Computed values

- Mn2OTe (P3m1): DFT-r2SCAN (remark: doubtful: it includes the strain energy of another functional's geometry) E_f -0.8 eV per atom
- NbPtS2Se2 (C2/m): rVV10 E_f -0.5 eV per atom
- CdZn3S2Se2 (R3m): r2SCAN+D3(BJ) E_f -0.9 eV per atom
- Sn2Si4C3Ge3 (P3m1): DFT-PBEsol E_f 0.4 eV per atom
- Cu3PAs (P-6m2): PBE+D3 E_f 0.2 eV per atom
- ordered NiGe0.25Si0.75 (R3): DFT-PBEsol E_f -0.4 eV per atom
- Ir2PtCoSi4 (Pm): DFT (LDA) (remark: doubtful: it includes the strain energy of another functional's geometry) E_f -0.7 eV per atom
- WTiS3Se (Cm): PBE+D3(BJ) E_f -1.0 eV per atom
- Sr2InCrO5 (Ima2): PBE+U E_f -2.6 eV per atom
- GeSnS3Se (P3m1): PBE+D3(BJ) E_f -0.3 eV per atom
- Zr3TaC4 (Pm-3m): DFT-PBEsol E_f -0.9 eV per atom
- GaSbSTe2 (Pm): DFT-PBEsol E_f -0.2 eV per atom
- fluorite-type PtAl2 (Fm-3m): DFT-PBE E_f -0.9 eV per atom [measured: formation enthalpy = -252 kJ/mol (quoted from the de Boer and Pretorius compilations)]
- Ga2AlAs2Sb (Imm2): DFT-PBEsol E_f -0.2 eV per atom
- SrRu2SnO6 (Fm-3m): DFT-PBEsol E_f -1.4 eV per atom
- ordered Ta0.5Nb0.5P (P3m1): r2SCAN+SOC (remark: doubtful: it includes the strain energy of another functional's geometry) E_f -0.2 eV per atom
- LiInO2 (I41/amd): MACE-MPA-0+D3(BJ) (machine-learned potential) E_f -1.9 eV per atom
- Sn3Ge2Pb9 (R3m): PET-OMat-S (machine-learned potential) E_f 0.2 eV per atom
- PtCu2 (P-3m1): DFT-PBEsol E_f -0.1 eV per atom
- HfZrSe2Te2 (P-3m1): rSCAN (remark: doubtful: it includes the strain energy of another functional's geometry) E_f -1.3 eV per atom
- CrMnPt2Cd2 (Pm): PET-OMat-S (machine-learned potential) E_f 0.1 eV per atom
- Ge8Si7C (Cm): DFT (LDA) E_f 0.1 eV per atom
- LiAlZr2O6 (P4/mmm): SevenNet-0 (machine-learned potential) E_f -2.2 eV per atom
- Tl2BrCl (P4/mmm): PET-MAD-S 1.6 (machine-learned potential) E_f -1.1 eV per atom
- Rb4ZrPtBr12 (P-3m1): DFT-PBE E_f -1.4 eV per atom
- SnSi3C2Ge2 (P3m1): PET-MAD-S 1.6 (machine-learned potential) E_f 0.2 eV per atom
- CdIn2SiO4 (P-3m1): DFT (LDA) (remark: doubtful: it includes the strain energy of another functional's geometry) E_f -1.4 eV per atom
- BiNiO2S (P4mm): DFT-PBE E_f -0.7 eV per atom
- GeSc2Te4 (I-4m2): MACE-MPA-0 (machine-learned potential) E_f -0.8 eV per atom
- GeZrSi2O8 (I-4m2): MACE-MPA-0 (machine-learned potential) E_f -2.6 eV per atom
- AgSnF6 (P-1): DFT (LDA) (remark: doubtful) E_f -2.1 eV per atom
- MnFe2Ni3 (P2/m): PET-OMat-S (machine-learned potential) E_f 0.0 eV per atom